SrAl2ZrO6 [P4/mmm] was studied in mBJ, where its mean electron effective mass equals 0.82 electron masses.
Ag2AuSbTe4 [I-42m, no. 121] was studied in DFT (r2SCAN), where its volume equals 33 Å³ per atom.
Within HISS+SOC, PdAu6Ga [I4/mmm] is found to have a density of states within about 0.2 eV of the Fermi level of 0.239 states/eV per atom.
RbAuTeSe2 [C2/c, no. 15] was studied in DFT (PBEsol), where its formation energy equals -0.4 eV per atom.
Within DFT (PBEsol), Sn2Pb2SeTe3 [Cmmm] is found to have a volume of 31 Å³ per atom.
LuSeCl [Pmmn, no. 59] was studied in vdW-DF-C09, where its formation energy equals -2.2 eV per atom.
Within HSE06+D3(BJ), TaSe2 [R3m, no. 160] (P = 6 GPa) is found to have a volume of 19 Å³ per atom. When TaSe2 (P63/mmc) at ambient pressure is measured, the volume is 21.58 Å³/atom (diffraction).
Within SOGGA, Pb3Sc2Cr2As2O5 [I4/mmm] is found to have a net magnetic moment of 0.0 μB per atom.
Within v2-sregTM, MgPt4PdSb [P4/mmm, no. 123] (biaxially strained by +0.75% in the (001) plane) is found to have a density of states within about 0.2 eV of the Fermi level of 0.379 states/eV per atom.
MgZnSiAl2 [I4mm, no. 107] (uniaxially strained by +2% along [110]) was studied in DFT (r2SCAN), where its mean transverse strain equals -0.620 %.
CdZnSe2 [P4/mmm] was studied in PET-OMAD-S (machine-learned potential), where its elastic constant C44 equals 26.96 GPa, its Poisson's ratio (Hill average) equals 0.296, its longitudinal speed of sound in a polycrystal equals 4.078 km/s, its transverse speed of sound in a polycrystal equals 2.195 km/s and its elastic Debye temperature equals 266.5 K.
RbVBr6 [F-43m, no. 216] was studied in PET-OMat-S+D3(BJ) (machine-learned potential), where its volume equals 33 Å³ per atom.
Within DFT (r2SCAN), NbWPd8 [P4/m, no. 83] is found to have a theoretical band gap of 0.0 eV.
Within DFT (PBEsol), WC-type MoN is found to have a volume of 10 Å³ per atom. Measurements on MoN (P63mc) find a volume of 10.01 Å³/atom (diffraction).
Cr6SnSi [P3] was studied in DFT-LDA (remark: doubtful: it includes the strain energy of another functional's geometry), where its formation energy equals 0.0 eV per atom.
Within DFT (r2SCAN), NbPt2Co [P4/mmm, no. 123] (remark: without LO-TO splitting) is found to have a highest zone-center phonon frequency of 191 cm⁻¹.
WMnFeGa [P4222] was studied in DFT-LDA, where its density of states within about 0.4 eV of the Fermi level equals 0.648 states/eV per atom.
Within DFT (PBEsol), Pd2AuMg [P42/mmc, no. 131] (+1.5% [110] uniaxial strain, lateral dimensions fixed) is found to have a density of states within about 0.4 eV of the Fermi level of 0.305 states/eV per atom, an energy relative to the unstrained cell of 2.525 meV/atom and a uniaxial stress, positive in tension of 3.506 GPa.
Li2PtH6 [Fm-3m, no. 225] (uniaxially strained by +2% along [110]) was studied in vdW-DF-C09, where its theoretical band gap equals 2.6 eV.
Within MACE-MPA-0 (machine-learned potential), Pb3Nb2SnO9 [P-3m1] is found to have a volume of 14 Å³ per atom.
Within TPSS, Sr2Au6Pb [Fm-3m] (remark: doubtful: it includes the strain energy of another functional's geometry) is found to have a formation energy of -0.4 eV per atom.
Co3PdNi4 [C2/m, no. 12] (biaxially strained by -1% in the (100) plane) was studied in DFT (PBEsol), where its net magnetic moment equals 1.0 μB per atom.
Within MVS, WMo2Si2C5 [P3m1, no. 156] is found to have a density of states within about 0.2 eV of the Fermi level of 0.492 states/eV per atom.
Pd8Al [I4/mmm, no. 139] (P = 1.5 GPa) was studied in mBEEF, where its density of states within about 0.2 eV of the Fermi level equals 1.001 states/eV per atom.